Simulation summary

Q: What does SG4 give for Ti5NbC3 (P31m)?
A: The V/N is 13.0 Å³ per atom.

Q: What does vdW-DF3-opt2 give for CaBi2O4 (R-3m)?
A: The V/N is 18.5 Å³ per atom.

Task: estimate the r2SCAN meta-GGA result for MgCu2In2S5 (Cm) ((010)-plane biaxial strain: +4.5%).
Answer: d_max from In to its first coordination shell 2.580 Å and out-of-plane strain ε_⊥ for the (010) orientation -3.132 %

Q: What does evGW0@r2SCAN give for CsCdAs (P4/nmm)?
A: The calculated direct gap E_g,dir is 0.903 eV.

Task: estimate the PET-OMat-S (machine-learned potential) result for L12 NbRu3 (Pm-3m) (-2.4% biaxial strain parallel to (111), zero out-of-plane strain) (remark: without LO-TO splitting).
Answer: highest Γ-point phonon frequency 234 cm^-1

In experiments on unstrained Si (Fd-3m), the volume is 20.02 Å³/atom (298 K, diffraction).
Task: estimate the PET-OMAD-S (machine-learned potential) result for Si (C2/m) ((001)-plane biaxial strain: +4.5%).
Answer: V/N 22.0 Å³ per atom

Q: What does HISS give for NbV2Mn3Al6 (Imm2)?
A: The V/N is 12.8 Å³ per atom.

Q: What does HSE06 hybrid DFT give for VW2CN2 (C2) (under 10 GPa pressure)?
A: The V/N is 9.3 Å³ per atom.

Q: What does r2SCAN+D3(BJ) give for KRb3Pt2H4 (P-4m2)?
A: The direction-averaged optical dielectric constant is 3.221, the zero-frequency electronic refractive index (directional average) is 1.795 and the Δn (n_e − n_o) is -0.018.

Q: What does PET-OMAD-S+D3(BJ) (machine-learned potential) give for Ba4MgTe5 (R-3m)?
A: The B_0 is 38 GPa.

Task: estimate the r2SCAN meta-GGA result for Hf5BN4 (I4/m) (under 6 GPa pressure).
Answer: V/N 11.8 Å³ per atom

Q: What does PET-MAD-S 1.6 (machine-learned potential) give for InAl3Sb2P2 (P3m1)?
A: The minimum optical phonon frequency ω_min at the Γ point (imaginary modes negative) is 42.75 cm^-1.

Q: What does HSE12 give for SnGe2 (P-3m1) (-1% biaxial strain in the (0001) plane)?
A: The near-Fermi-level density of states (DOS, window half-width ≈ 0.2 eV) is 0.013 states/eV per atom, the strain energy E_s is 2.464 meV/atom and the average in-plane stress (σ_xx + σ_yy)/2 (tensile > 0) is -1.520 GPa.

Task: estimate the GGA-PBEsol result for Ta3Cr (P4/mmm) (+1% biaxial strain in the (100) plane).
Answer: minimum optical phonon frequency ω_min at the Γ point (imaginary modes negative) 91.73 cm^-1

In the lab, unstrained ZnCN2 (I-42d) shows a band gap of 4.32 eV (indirect gap).
Task: estimate the HSE06 hybrid DFT result for ZnCN2 (R-3m) ((11-20)-plane biaxial strain: -2.4%).
Answer: calculated band-gap energy 3.31 eV

Q: What does r2SCAN meta-GGA give for InGaB2N4 (I-42m) (under 4.5 GPa pressure)?
A: The V/N is 9.1 Å³ per atom.